DFT results

Task: estimate the DFT-LDA result for Cu2OSe in C2.
Answer: density of states within about 0.2 eV of the Fermi energy 0.414 states/eV per atom and avg. Fermi velocity v_F 4.842 10⁵ m/s

Q: What does DFT (PBEsol) give for NaMgBi in P4/nmm?
A: The atomic volume is 28 Å3/atom.

Q: What does DFT (PBEsol) give for BaTeSe in Fmmm ((010) biaxial strain, ε_∥ = +1%, ε_⊥ = 0)?
A: The mean NN distance is 2.893 Å, the shortest Te–neighbor distance in the first coordination shell is 2.767 Å and the maximum distance from Te to its first-shell neighbors is 2.767 Å.

Q: What does DFT (PBEsol) give for Pt4SiGe3 in Pm?
A: The density of states within about 0.2 eV of the Fermi energy is 0.248 states/eV per atom.

Q: What does DFT-LDA give for TiVS4 in P-3m1 (biaxial ε_∥ = -1.6%, (0001) plane)?
A: The magnetic moment is 0.0 μ_B/atom.

Task: estimate the SevenNet-l3i5 (machine-learned potential) result for HfTaC2 in P4/mmm.
Answer: VRH shear modulus G 170.1 GPa, VRH-averaged elastic modulus E 426.1 GPa, C11 504.9 GPa, C12 235.5 GPa, C13 126.3 GPa and C33 601.6 GPa
Measurements on HfTaC2 (alloy, Fm-3m) find a Young's modulus of 559.3 GPa.

Task: estimate the DFT-LDA result for Ti2P2As3Cl3 in Cm.
Answer: E_form -0.7 eV atom⁻¹

Task: estimate the r2SCAN+rVV10 result for BiSbTe3 in C2/m (remark: doubtful: it includes the strain energy of another functional's geometry).
Answer: E_form -0.1 eV atom⁻¹

Q: What does r2SCANh give for Bi4AsO4I in C2/m (+0.75% uniaxial strain along [001])?
A: The calculated band-gap energy is 0.9 eV.

Q: What does DFT (PBE) give for CdHgSSe in R3m (at 1 GPa) (remark: without LO-TO splitting)?
A: The highest Γ-point phonon frequency is 240 cm⁻¹.

Q: What does DFT (PBEsol) give for AgZnN in P6_3/mmc?
A: The atomic volume is 13 Å3/atom.

Task: estimate the r2SCAN meta-GGA result for In3GaN4 in Cm (Cm configuration, 46% heteroatomic pairs).
Answer: mass per unit volume 6.733 g/cm3, mean NN distance 2.043 Å, unit-cell edge length a 11.20 Å, b 6.916 Å, c-axis lattice parameter 8.191 Å and β angle of the conventional unit cell 133.0 °

Task: estimate the SevenNet-0 (machine-learned potential) result for VRu2NiSi2 in Pmc2_1.
Answer: bulk elastic modulus 195 GPa

Q: What does DFT (PBEsol) give for TlYGe2N4 in I-4?
A: The mass per unit volume is 7.217 g/cm3, the mean NN distance is 2.018 Å, the unit-cell edge length a is 5.340 Å, the c-axis lattice parameter is 7.983 Å and the mean bond length between the Y site and its 4 nearest neighbours is 2.366 Å.

Q: What does DFT (PBE) give for WPt3 in I4/mmm (-2.25% biaxial strain in the (001) plane, other dimensions held)?
A: The density of states within about 0.2 eV of the Fermi energy is 0.641 states/eV per atom, the avg. Fermi velocity v_F is 4.693 10⁵ m/s, the energy relative to the unstrained structure is 32.67 meV per atom and the mean in-plane normal stress in the tension-positive convention is -16.09 GPa.

Q: What does DFT (PBE) give for Cd2P2O7 in C2/m?
A: The electron effective mass m* is 0.40 m_0.

Task: estimate the PET-OMat-S (machine-learned potential) result for In2BSb3 in P-3m1.
Answer: C44 6.91 GPa, polycrystalline Poisson's ratio ν (Hill average) 0.372, longitudinal sound velocity v_l (polycrystalline) 2.871 km s⁻¹, speed of sound (shear waves, polycrystal) 1.296 km s⁻¹ and Debye temperature Θ_D from the average sound velocity 148.5 K

Task: estimate the PET-OMat-S (machine-learned potential) result for Ga3Al3As2Sb4 in Cm ((100) biaxial strain, ε_∥ = -2.4%, ε_⊥ = 0).
Answer: energy relative to the unstrained structure 13.15 meV per atom and mean in-plane normal stress in the tension-positive convention -3.352 GPa

Q: What does PBE0 give for Lu2Si3N4O3 in P-42_1m?
A: The calculated band-gap energy is 4.6 eV.

Q: What does r2SCAN meta-GGA give for InGaO3 in R3c (+1.5% uniaxial strain along [0001])?
A: The atomic volume is 11 Å3/atom.
In the lab, unstrained InGaO3 (P63/mmc) shows a volume of 11.42 Å³/atom (diffraction).

Task: estimate the DFT (PBE) result for ReO3-type WO3 (biaxial ε_∥ = +1%, (001) plane).
Answer: wavenumber of the lowest-lying optical phonon at the Brillouin zone centre (negative if imaginary) -347.1 cm⁻¹

Q: What does SevenNet-l3i5 (machine-learned potential) give for Y3Sc2InN6 in Cm?
A: The wavenumber of the lowest-lying optical phonon at the Brillouin zone centre (negative if imaginary) is 100.8 cm⁻¹.

Q: What does PBE+D3(BJ) give for Al4PSb3 in P-4m2 (shear strain of +3% between the [001] and [110] directions)?
A: The calculated direct band gap is 0.741 eV.

Q: What does LDA (VWN) give for AgCdSb in F-43m?
A: The density of states within about 0.2 eV of the Fermi energy is 0.319 states/eV per atom and the avg. Fermi velocity v_F is 9.240 10⁵ m/s.

Q: What does DFT (PBE) give for PtNiSi in F-43m (remark: without LO-TO splitting)?
A: The highest Γ-point phonon frequency is 265 cm⁻¹.

Q: What does DFT (PBEsol) give for PbAs2O6 in P-31m (pressure: 7.5 GPa)?
A: The unit-cell edge length a is 4.856 Å, the c-axis lattice parameter is 5.297 Å, the mass per unit volume is 6.955 g/cm3, the mean NN distance is 1.903 Å, the shortest O–neighbor distance in the first coordination shell is 1.832 Å and the maximum distance from O to its first-shell neighbors is 1.832 Å.
In experiments on PbAs2O6 (P-31m) at ambient pressure, the density is 6.42 g/cm³ (288 K, specific gravity 15/15 C, crystalline salt). In experiments on PbAs2O6 (PbSb2O6 type, P-31m) at ambient pressure, a = 4.87, c = 5.49 Å.

Task: estimate the CHGNet 0.3.0 (machine-learned potential) result for AgBiSeTe in R3m (-2.4% biaxial strain in the (11-20) plane).
Answer: energy relative to the unstrained structure 0.224 meV per atom and mean in-plane normal stress in the tension-positive convention -0.002 GPa

Q: What does rev-vdW-DF2 give for AlBN2 in Pmmn?
A: The atomic volume is 9 Å3/atom.

Task: estimate the DFT (PBEsol) result for Sr2CuCoO6 in P4/mmm (+1% uniaxial strain along [100]).
Answer: c-axis lattice parameter 7.564 Å, mass per unit volume 5.901 g/cm3, mean NN distance 2.030 Å, shortest Cu–neighbor distance in the first coordination shell 1.902 Å, maximum distance from Cu to its first-shell neighbors 1.968 Å and mean strain normal to the load axis -0.309 %

Task: estimate the rev-vdW-DF2 result for Pd3NiTe4 in R3m.
Answer: mass per unit volume 8.350 g/cm3, mean NN distance 2.591 Å, unit-cell edge length a 3.961 Å, c-axis lattice parameter 39.01 Å and mean bond length between the Pd site and its 6 nearest neighbours 2.645 Å

Task: estimate the DFT (PBE) result for TaW4Nb3 in Cmmm (+4.5% shear strain between [001] and [010]).
Answer: density of states within about 0.2 eV of the Fermi energy 0.699 states/eV per atom, energy relative to the unstrained structure 11.20 meV per atom and shear stress 4.662 GPa

Q: What does r2SCAN meta-GGA give for Cu2SbFe3O8 in R-3m?
A: The maximum site-projected spin moment is 4.050 μB.